DFT results

compound  space group  system  experiment  functional  work function [eV]
BiNd2O  No. 129  (110) facet  -  DFT-r2SCAN  2.37
Nb3TaGa2O12  No. 65  (010) facet  -  DFT-r2SCAN  4.08
TlZn10Hg  No. 141  (110) facet  -  DFT-PBEsol  4.16
ThLa4Po5  No. 87  (130) facet  -  DFT-r2SCAN  2.62
Fe2CaAs2  No. 164  (01-12) facet  Fe2CaAs2 (122-type iron arsenide, I4/mmm): work function 2.7 eV ((001) face, photoemission spectroscopy)  DFT-r2SCAN  2.96
Tm3As2S3  No. 139  (112) facet  -  r2SCAN+rVV10  3.31
Sn4GaInK2  No. 19  (001) facet  -  r2SCAN+rVV10  2.96
Rh2NiY3  No. 63  (113) facet, without spin polarization  -  DFT-r2SCAN  3.51
Ti3Li2Sb3  No. 193  (10-11) facet  -  DFT-r2SCAN  4.24
BiGaO4  Cmmm  (331) surface  -  DFT-r2SCAN  6.16
Tc3N2  No. 166  (01-15) facet  -  DFT-r2SCAN  4.79
TaNb4C5  I4/m  (310) surface  -  DFT-r2SCAN  3.61